Calculated properties

With PET-OMat-S (machine-learned potential), we obtain for Mo₂PbSn₃ in Fmm2 (remark: without LO-TO splitting) a highest optical phonon frequency at Γ of 211 cm-1.

Calculations on CsRbV2N4 in F-43m (-1% uniaxial strain along [110]) with hybrid DFT (HSE06) yield a calculated lowest direct bandgap of 1.299 eV, a strain energy per atom of 0.729 meV/atom and an applied uniaxial stress (σ > 0 for tension) of -1.338 GPa.

With PET-OMat-S (machine-learned potential), we obtain for BiBr₆Li₂Na in R3 (remark: without LO-TO splitting) a highest optical phonon frequency at Γ of 220 cm-1.

With AM05, we obtain for Lu₄N₂SSn in P6̄m2 (at the lattice parameters of Sc₄SnN₂S) a DOS within ~0.2 eV of EF of 0.245 states/eV per atom.

Experimentally, S2Zr (C6, P-3m1) has a band gap of 1.68 eV (indirect). With DFT (r2SCAN), we obtain for S₂Zr in C2/m a calculated band gap Eg of 1.30 eV.

Calculations on MAX-phase InNZr₂ with PET-OMAD-S (machine-learned potential) yield a mean atomic volume of 17.0 Å3/atom.

Calculations on AlIn₂Mg in F222 with DFT (r2SCAN) yield a density of 5.317 g cm⁻³, an average distance between In and its 12 nearest neighbours of 3.145 angstrom and an average distance between Al and its 12 nearest neighbours of 3.145 angstrom.

In the lab, Bi2Rh (P21/c) shows a volume of 24.14 Å³/atom (diffraction). With HSEsol, we obtain for Bi₂Rh in C2/m a mean atomic volume of 23.6 Å3/atom.

With DFT (r2SCAN), we obtain for C₂GaNb₄P in P6̄m2 a calculated band gap Eg of 0.00 eV.

Calculations on IrLa₆O₁₂ in R3̄ with hybrid DFT (HSE06) (remark: without LO-TO splitting) yield a highest optical phonon frequency at Γ of 704 cm-1.

Calculations on BCo₂GeY in I4mm with PBEsol+DMFT yield a calculated band gap Eg of 0.00 eV.

With r²SCAN+D3(BJ)-ATM, we obtain for AuK₃SSe in R3c (remark: doubtful: it includes the strain energy of another functional's geometry) a K₃AuSe₂–K₃AuS₂ mixing energy (R3̄c endmembers as reference) of 1.885 meV/atom.